Li2GeI4 (space group C2/m) (in the Li2SnI4 lattice) was studied in r2SCAN meta-GGA, where its average nearest-neighbour interatomic distance equals 2.838 Å and its average distance from the Ge site to its 6 nearest neighbors equals 3.081 Å. Within PET-OMAD-S (machine-learned potential), HgBr3 (space group C2) (remark: doubtful: it relaxed to a cell whose proportions differ from the given one's by over 8%; without LO-TO splitting) is found to have a highest-frequency Γ mode without LO–TO splitting of 189 cm⁻¹. In3N2P (space group P3m1) (ε_[11-20] = +1%, uniaxial) was studied in r2SCAN+D4, where its electronic density of states near the Fermi level (within about 0.4 eV) equals 0.063 states/eV per atom, its E(ε) − E(0) equals 0.630 meV atom⁻¹ and its uniaxial stress (+ tensile, − compressive) equals 1.109 GPa. Within GGA-PBEsol, CaMo2O4 (space group I41/amd) (ε_[100] = +1.2%, uniaxial) (remark: without LO-TO splitting) is found to have a highest-frequency Γ mode without LO–TO splitting of 584 cm⁻¹. Cs2GaF5 (space group P4/mmm) was studied in PBEsol+D3(BJ), where its orientationally averaged effective hole mass (harmonic average) equals 3.949 m₀. Within HSE06 hybrid DFT, FeB (space group Cmcm) (remark: doubtful) is found to have a softest optical mode frequency at q = 0 (negative if unstable) of 204.3 cm⁻¹. Ca2Sb2O7 (space group P-1) was studied in r2SCAN meta-GGA, where its ε(0) equals 9.4. SrTiO3 (space group P21/m) (ε_[001] = +1.5%, uniaxial) was studied in GGA-PBEsol, where its ε(0) equals 10.0. Experimentally, unstrained SrTiO3 (cubic, Pm-3m) has a static permittivity of 310. Within GGA-PBEsol, MgAg2SiSe4 (space group I-42m) (ε_[001] = +1.5%, uniaxial) (remark: without LO-TO splitting) is found to have a highest-frequency Γ mode without LO–TO splitting of 405 cm⁻¹. Within rVV10, Lu2PbI2 (space group R-3m) ((0001) in-plane biaxial strain of -1.5%) (remark: without LO-TO splitting) is found to have a highest-frequency Γ mode without LO–TO splitting of 137 cm⁻¹. Ag3Hg2In3Te8 (space group P-4) was studied in AM05 (remark: doubtful: it includes the strain energy of another functional's geometry), where its E_form equals -0.19 eV atom⁻¹. Within r2SCAN meta-GGA, SrAuIn (space group P-1) is found to have an electronic density of states near the Fermi level (within about 0.4 eV) of 0.507 states/eV per atom and a largest normal-mode wavenumber at the simulation cell's Brillouin-zone center of 142.6 cm⁻¹. Rb2VI3F (space group Immm) was studied in GGA-PBEsol, where its electronic density of states near the Fermi level (within about 0.2 eV) equals 0.397 states/eV per atom, its spin polarization near the Fermi level equals 100 % and its largest local spin magnetic moment μ_spin equals 2.313 Bohr magnetons. Cd2Mg2SSe3 (space group P3m1) was studied in MACE-MPA-0 (machine-learned potential), where its bulk modulus B equals 44 GPa. Within WC, B4PAsSb2 (space group Amm2) (remark: doubtful: it includes the strain energy of another functional's geometry) is found to have an E_form of 0.16 eV atom⁻¹. Within GGA-PBEsol, CuIn2 (space group P4/mmm) is found to have a softest optical mode frequency at q = 0 (negative if unstable) of 66.03 cm⁻¹. N2S3O (space group Cc) (at a pressure of 8 GPa) was studied in r2SCAN+D3(BJ), where its unit-cell parameter a equals 6.851 Å, its cell length b equals 8.245 Å, its cell parameter along the c axis equals 6.696 Å, its ρ equals 2.775 g cm⁻³, its average nearest-neighbour interatomic distance equals 1.545 Å and its d_min(N–first shell) equals 1.551 Å. Measurements on N2S3O (Cc) find a = 7.617, b = 9.23, c = 7.05 Å (93 K, X-ray diffraction, on the paper's own axes). Ti2VMo2 (space group R-3m) was studied in HSE06 hybrid DFT, where its softest optical mode frequency at q = 0 (negative if unstable) equals 185.6 cm⁻¹. SnHf2SiO8 (space group Cmmm) (in the SnGe2SiO8 lattice) was studied in r2SCAN0, where its calculated minimum direct band gap equals 5.356 eV. Ga2AlAs3 (space group I-4m2) (at a pressure of 1.5 GPa) was studied in BEEF-vdW, where its calculated energy gap equals 0.74 eV. Ti3As4 (space group Pnma) was studied in r2SCAN meta-GGA, where its softest optical mode frequency at q = 0 (negative if unstable) equals 47.36 cm⁻¹. Within GGA-PBEsol, LiSrP (space group P-6m2) is found to have a calculated energy gap of 0.77 eV. Within GGA-PBEsol, ordered Ta2.5Nb0.5C2 (space group P4/m) (at a pressure of 3 GPa) (remark: without LO-TO splitting) is found to have a highest-frequency Γ mode without LO–TO splitting of 573 cm⁻¹. Within optB88-vdW, V3Ru (space group Immm) (in the Nb3Ru lattice) is found to have a calculated energy gap of 0.00 eV. In2GaN2As (space group P3m1) was studied in HSE06 hybrid DFT, where its softest optical mode frequency at q = 0 (negative if unstable) equals 60.35 cm⁻¹. Ga2AlBN4 (space group P3m1) was studied in PET-OMat-S (machine-learned potential), where its softest optical mode frequency at q = 0 (negative if unstable) equals 112.9 cm⁻¹. YSc2In2N5 (space group Cm) was studied in HSE06 hybrid DFT, where its calculated minimum direct band gap equals 2.466 eV. Within GGA-PBEsol, Pd2AuIn4 (space group C2/m) (+3% shear strain between [010] and [001]) is found to have an electronic density of states near the Fermi level (within about 0.2 eV) of 0.400 states/eV per atom, an E(ε) − E(0) of 2.344 meV atom⁻¹ and a shearing stress of 1.038 GPa. Within r2SCAN meta-GGA, Zn2CdTe3 (space group Cmc21) is found to have a V/N of 30.6 Å^3/atom. Within optB88-vdW, Na2InGaS4 (space group I-4) is found to have an orientationally averaged effective hole mass (harmonic average) of 0.659 m₀. CaLa (space group P-3m1) was studied in r2SCAN meta-GGA, where its unit-cell parameter a equals 3.844 Å, its cell parameter along the c axis equals 12.75 Å, its ρ equals 3.643 g cm⁻³ and its average nearest-neighbour interatomic distance equals 3.738 Å. Nb3CN2 (space group P-62m) was studied in PET-OMAD-S (machine-learned potential) (remark: without LO-TO splitting), where its highest-frequency Γ mode without LO–TO splitting equals 606 cm⁻¹.